According to r²SCAN+rVV10, cubanite (CuFe2S3) (Pnma) (remark: in its own antiferromagnetic order) has a total magnetic moment per atom of 0.00 μB per atom.
At the LAK level, C15 NbCo2 (Fd-3m) shows a total magnetic moment per atom of 1.53 μB per atom.
According to LAK, Zn3As2 (P42/nmc) has a calculated direct band gap of 0.39 eV. Measurements on Zn3As2 (I41/acd) find a band gap of 1.0 eV.
At the HLE17 level, MnPS3 (C2/m) (based on the r²SCAN-rVV10 crystal structure) shows a calculated bandgap energy of 2.30 eV. Experiment gives it a band gap of 3.0 eV.
At the revPBE level, NaVSi2O6 (C2/c) shows a formation energy per atom of -2.37 eV atom⁻¹.
According to rVV10, Cr2AlC MAX phase (P63/mmc) has a longitudinal acoustic velocity (vL) of 8.12 km/s, a transverse sound velocity of 4.96 km/s and a ΘD of 727 K. In experiments on Cr2AlC (P63/mmc), the longitudinal speed of sound is 7.215 km/s (polycrystal, ultrasonic speeds of sound), the transverse speed of sound is 4770 m/s, or 4.77 km/s (211 MAX phase) and the Debye temperature is 644 K (211 MAX phase, from elastic constants).
At the G0W0 from r²SCAN, plus r²SCAN's shift by spin-orbit coupling level, Bi2O2Se (I4/mmm) (r2SCAN-optimized structure) shows a calculated bandgap energy of 0.93 eV.
According to rev-vdW-DF2, cubic SrTiO3 (Pm-3m) (remark: the highest polar mode's) has a zone-center TO phonon frequency of 529 1/cm.
At the DFT-r2SCAN level, α-TeO2 (based on the r²SCAN-rVV10 crystal structure) (remark: of the electrons alone, at long wavelengths) shows a refraction index of 2.28 and an optical anisotropy Δn of 0.149. Experiment gives it a refractive index of 2.41 (paratellurite, single crystal) and a size of the birefringence of 0.16 (paratellurite, single crystal, at 589 nm).
According to r²SCANh, BaSm2CuO5 (Pnma) (remark: 4f levels left out) has a calculated direct band gap of 3.01 eV.
According to vdW-DF2, demicheleite-(Cl) (BiSCl) (Pnma) has a length of lattice vector a of 8.069 Å, a unit-cell edge length b of 4.146 Å and a unit-cell edge length c of 10.480 Å. Experiment gives it a = 7.751, b = 3.995, c = 9.992 Å (diffraction, on the paper's own axes).
According to r²SCAN+D3, CdI2-type TiCl2 (P-3m1) has a local spin moment on Ti of 1.41 μB.
At the rVV10 level, Ni3S4 (Fd-3m) shows a volume per atom of 15.5 Å³ per atom. When Ni3S4 (Fd-3m) is measured, the volume is 16.05 Å³/atom (diffraction).
At the r²SCAN+D4 level, orthorhombic CaZrO3 (Pnma) shows a formation energy per atom of -3.64 eV atom⁻¹. Experiment gives CaZrO3 (Pnma) a formation enthalpy of -1766.9 kJ/mol (298 K).
At the r²SCAN0 level, BaHgS2 (Pmc21) (based on the r²SCAN-rVV10 crystal structure) shows a calculated bandgap energy of 2.78 eV.
According to LAK, BeAl2O4 (Pnma) has a length of lattice vector a of 9.434 Å, a unit-cell edge length b of 5.489 Å and a unit-cell edge length c of 4.433 Å. Experimentally, it has a = 9.402, b = 5.475, c = 4.426 Å (diffraction, on the paper's own axes).
At the revPBE+D3 level, hP12-WB2 shows a volume per atom of 8.9 Å³ per atom. In the lab, it shows a volume of 8.91 Å³/atom (diffraction).
At the optB86b-vdW level, cubic SiB6 (remark: from a calculation that gave no moduli) shows an elastic modulus C11 of 403 GPa, an elastic modulus C12 of 23.9 GPa, an elastic modulus C13 of 23.9 GPa, an elastic modulus C33 of 403 GPa, an elastic modulus C44 of -9.2 GPa and an elastic modulus C66 of -9.2 GPa.
According to rVV10, Na6Si3OS8 (P21/c) has a formation energy per atom of -1.25 eV atom⁻¹.
At the DFT-r2SCAN level, bcc Li shows a length of lattice vector a of 3.479 Å. As measured, it has a = 3.509 Å (bcc, 293 K).
At the BLYP level, beta-AgI (P63mc) shows a volume per atom of 39.6 Å³ per atom. In experiments on AgI (P63mc), the volume is 34.03 Å³/atom (diffraction).
At the B3LYP level, GdAl2 (Fd-3m) shows a length of lattice vector a of 7.970 Å. When it is measured, a = 7.9 Å (powder).
At the MS2 level, hexagonal VB2 shows a volume per atom of 7.7 Å³ per atom. In the lab, VB2 (P6/mmm) shows a volume of 7.82 Å³/atom (diffraction).
According to AM05, hexagonal LaBr3 has a length of lattice vector a of 8.012 Å and a unit-cell edge length c of 4.456 Å. In the lab, LaBr3 (P63/m) shows a = 7.97, c = 4.51 Å (Y(OH)3 type).